Computed values

Within PBEsol, Na2YScS4 (P-3m1) is found to have a shear modulus (Hill average) of 28.32 GPa, a Young's modulus (Hill average) of 71.89 GPa, an elastic constant C11 of 111.1 GPa, an elastic constant C12 of 31.65 GPa and an elastic constant C13 of 24.67 GPa. Li3AgGe2O6 (P2_1) was studied in r2SCAN, where its lattice constant a equals 6.405 Å, its lattice constant b equals 4.459 Å, its lattice constant c equals 9.999 Å, its density equals 4.303 g/cm³, its mean distance to the nearest neighbour equals 1.851 Å and its β of the conventional cell equals 90.86 °. La2PdCuGe2 (P-6m2) (at 1.5 GPa) was studied in r2SCAN+SOC, where its volume equals 22.3 Å³/atom. Experimentally, Cs2O (R-3m) has a volume of 33.10 Å³/atom (diffraction). Cs2O (Fm-3m) was studied in LDA, where its volume equals 27.9 Å³/atom. Within PBEsol, TiPdAg2 (Pmmn) is found to have an elastic Debye temperature of 303.4 K. Rh2CuSi (P4/mmm) was studied in PBEsol, where its elastic constant C13 equals 180.1 GPa, its elastic constant C33 equals 270.7 GPa, its elastic constant C44 equals 105.5 GPa, its Drude plasma energy (mean over directions) equals 5.016 eV, its Drude plasma energy (in the basal plane) equals 5.220 eV and its Drude plasma energy (along c) equals 4.581 eV. Within MACE-MPA-0 (machine-learned potential), Ba3Pd3Zn3GaSi2 (Cm) is found to have a volume of 24.5 Å³/atom. FrRb2Ag3P2 (R-3m) was studied in r2SCAN (remark: doubtful), where its hole mass (harmonic mean over directions) equals 0.892 m_e. La3AlO (Pm-3m) (shear strain of +2.25% between the [110] and [001] directions) was studied in r2SCAN, where its lowest optical phonon at the zone centre (negative if imaginary) equals 89.60 cm⁻¹. VSb2 (vanadium diantimonide) (I4/mcm) (using the FeSb2 cell parameters) was studied in HSEsol (remark: without LO-TO splitting), where its highest zone-center phonon equals 236 cm-1. Within r2SCAN+D3(BJ), TlOCl (thallium oxychloride) (Pmmn) is found to have a density of 6.737 g/cm³, a mean distance to the nearest neighbour of 2.347 Å, a lattice constant a of 3.691 Å, a lattice constant b of 4.212 Å, a lattice constant c of 8.112 Å and a mean distance from the Tl site to its 4 nearest neighbours of 2.280 Å. Within PBEsol, MoNiRu (P-6m2) is found to have a formation energy of 0.15 eV/atom. Within r2SCAN, Ti2Sn (I4/mmm) is found to have a formation energy of -0.34 eV/atom. MgAuZn2Se4 (I-42m) was studied in PET-OMAD-S (machine-learned potential), where its volume equals 23.7 Å³/atom. Within HSE06, LaScCu2 (P4/mmm) is found to have a volume of 20.8 Å³/atom. BaMnNiSbAs (C2221) was studied in HSE06 (remark: doubtful), where its formation energy equals -0.72 eV/atom.